Q: What does r2SCAN give for GaRhCl6 (space group P4332)?
A: The volume is 30 Å³ per atom.

Q: What does r²SCAN+rVV10 give for alpha-cristobalite SiO2 (space group P41212, No. 92)?
A: The volume is 13 Å³ per atom.
Experiment gives it a volume of 14.11 Å³/atom (10 K, diffraction).